Computed values

formula & symmetry & system & observed & theory & remark & result \\
\hline
LuNaPo$_{2}$ & R$\bar{3}$m & uniaxial ε_[11$\bar{2}$0] = +2.4%, ε$_{⊥}$ = 0 & - & DFT-PBEsol & - & theoretical bandgap energy 0.9 eV \\
InGaO3 & Cmc21 & +1.5% uniaxial strain along [100] & unstrained InGaO3 (β-Ga2O3 type, C2/m): band gap 3.3 eV (approximate) & rVV10 & - & theoretical bandgap energy 1.1 eV \\
MgPbSe2 & P-3m1 & - & - & vdW-DF-cx & - & hole conductivity effective mass (directional harmonic mean) 0.272 m_e \\
ordered Cd$_{0.75}$Hg$_{0.25}$S$_{0.75}$Se$_{0.25}$ & Pm & - & - & DFT-HSE06 & - & theoretical bandgap energy 1.3 eV \\
AgS$_{4}$Sn$_{2}$Y & P2/m & -1% uniaxial strain parallel to [001] & - & DFT (LDA) & - & theoretical direct gap E$_{g}$,dir 0.708 eV \\
N$_{4}$NbTi$_{2}$Zr & Pmm2 & - & - & DFT-HSE06 & - & theoretical bandgap energy 0.0 eV \\
ScPdSn & F-43m & - & - & DFT-PBEsol & without LO-TO splitting & maximum zone-center phonon frequency (no LO-TO splitting) 210 cm⁻¹ \\
niobium monoxide & Pm$\bar{3}$m & (110) biaxial strain, ε = +3% & unstrained NbO (Pm-3m): band gap 0 eV (a metal, no gap) & DFT-HSE06 & - & theoretical bandgap energy 0.0 eV \\
ferroelectric orthorhombic hafnium oxide & - & -2% uniaxial strain parallel to [010] & unstrained HfO2 (phase not stated): band gap 5.8 eV (approximate) & DFT-HSE06 & - & theoretical bandgap energy 6.1 eV \\
ordered YScSe$_{1.5}$S$_{0.5}$ & Pm & (001) biaxial strain, ε = -1% & - & DFT-r2SCAN & - & unit-cell parameter a 6.608 angstrom; b lattice parameter 3.801 angstrom; cell parameter along the c axis 7.140 angstrom; density ρ 5.227 g cm⁻³; average nearest-neighbor distance ⟨d$_{NN}$⟩ 2.672 angstrom; shortest bond length from Y to its first coordination sphere 2.743 angstrom \\
Bi$_{2}$BrO$_{4}$Tm & P4/mmm & - & volume 16.95 Å³/atom (diffraction) & DFT-PBEsol & - & atomic volume 17 A^3/atom \\
Ca$_{4}$MgO$_{5}$ & I4/m & - & - & SevenNet-l3i5 (machine-learned potential) & - & C$_{44}$ 72.79 GPa; Hill-averaged Poisson ratio 0.226; v$_{L}$ (polycrystal) 7.816 km/s; S-wave velocity of the polycrystalline material 4.648 km/s; θ$_{D}$^el 646.3 K \\
ordered Ta$_{2}$Mo$_{0.5}$W$_{2.5}$ & P4/mmm & - & - & PET-OMAD-S (machine-learned potential) & without LO-TO splitting & maximum zone-center phonon frequency (no LO-TO splitting) 237 cm⁻¹ \\
SrAuIn2Ge & I4mm & +0.5% uniaxial strain along [110] & - & DFT-r2SCAN & - & mean strain normal to the load axis -0.129 % \\
ordered HfS$_{0.6}$SeTe$_{0.4}$ & P3m1 & (0001) biaxial strain, ε = +1.5% & - & vdW-DF-C09 & - & electronic DOS in a window of about ±0.4 eV centered on the Fermi energy 0.206 states/eV per atom \\
ordered Mg$_{0.4}$Cd$_{0.2}$Zn$_{0.4}$Se & R3m & (0001) biaxial strain, ε = +0.5% & - & DFT-PBEsol & doubtful & static k value 9 \\
CN$_{2}$TaW$_{2}$ & C2 & at a pressure of 5 GPa & - & DFT-HSE06 & - & theoretical bandgap energy 0.0 eV \\
B19 IrW & Pmma & (100) biaxial strain, ε = -1.5% & - & DFT-PBEsol & without LO-TO splitting & maximum zone-center phonon frequency (no LO-TO splitting) 204 cm⁻¹ \\
AuPt$_{5}$ & P4/mmm & - & - & HSEsol & - & electronic DOS in a window of about ±0.2 eV centered on the Fermi energy 0.979 states/eV per atom \\
ordered Mg$_{0.2}$Cd$_{0.4}$Zn$_{0.4}$O & R3m & +2% biaxial strain in (10$\bar{1}$0), no Poisson relaxation & - & DFT-r2SCAN & without LO-TO splitting & maximum zone-center phonon frequency (no LO-TO splitting) 593 cm⁻¹ \\
ordered In$_{1.5}$Ga$_{0.5}$NAs & Cm & - & - & PET-MAD-S 1.6+D3(BJ) (machine-learned potential) & - & shear modulus (VRH average) 39.08 GPa; aggregate Young's modulus Y (VRH) 102.7 GPa; Hill-averaged Poisson ratio 0.314; Vickers hardness (empirical model) 5.900 GPa; v$_{L}$ (polycrystal) 4.792 km/s; S-wave velocity of the polycrystalline material 2.497 km/s \\
AlNb & P2$_{1}$/m & - & - & PET-OMAD-S (machine-learned potential) & - & K$_{0}$ 138 GPa \\
Rh2Al2Sn & P-3m1 & - & - & DFT-PBEsol & - & lowest optical phonon frequency at Γ (imaginary shown as negative) 121.9 cm⁻¹ \\
Ba$_{2}$Mg$_{2}$Sb$_{4}$Sr & C2/m & - & - & DFT-r2SCAN & - & average Sb-site bond length (first coordination sphere) 2.887 angstrom \\
Pb2CrO4 & I4/mmm & - & - & SevenNet-l3i5 (machine-learned potential) & - & atomic volume 14 A^3/atom \\
ordered Al$_{0.25}$In$_{0.375}$Ga$_{0.375}$N & P3m1 & - & - & DFT-PBEsol & - & lowest optical phonon frequency at Γ (imaginary shown as negative) 46.07 cm⁻¹ \\
BIn$_{2}$NP$_{2}$ & Cm & - & - & DFT (LDA) & doubtful: it includes the strain energy of another functional's geometry & formation energy per atom -0.2 eV atom⁻¹ \\
hexagonal iron germanide & - & uniaxial ε_[1$\bar{1}$00] = -3.6%, ε$_{⊥}$ = 0 & unstrained FeGe (cubic B20, P213): highest zone-centre phonon 290 cm⁻¹ (single crystal, far-infrared reflectivity) & DFT-HSE06 & without LO-TO splitting & maximum zone-center phonon frequency (no LO-TO splitting) 345 cm⁻¹ \\
GaBNP & Pmc21 & -1.2% uniaxial strain along [100] & - & GW (G0W0 from r²SCAN) & - & theoretical bandgap energy 1.4 eV \\
AgBaLaS$_{3}$ & Cmcm & - & - & PBE0 & - & atomic volume 26 A^3/atom \\
ordered Ca$_{2}$PCl$_{0.5}$I$_{0.5}$ & R$\bar{3}$m & - & - & DFT-r2SCAN & - & formation energy per atom -1.8 eV atom⁻¹ \\
silver gallium telluride & P1 & - & AgGaTe2 (I-42d): volume 29.51 Å³/atom (diffraction) & DFT-HSE06 & doubtful: it relaxed to a cell whose proportions differ from the given one's by over 8% & atomic volume 34 A^3/atom \\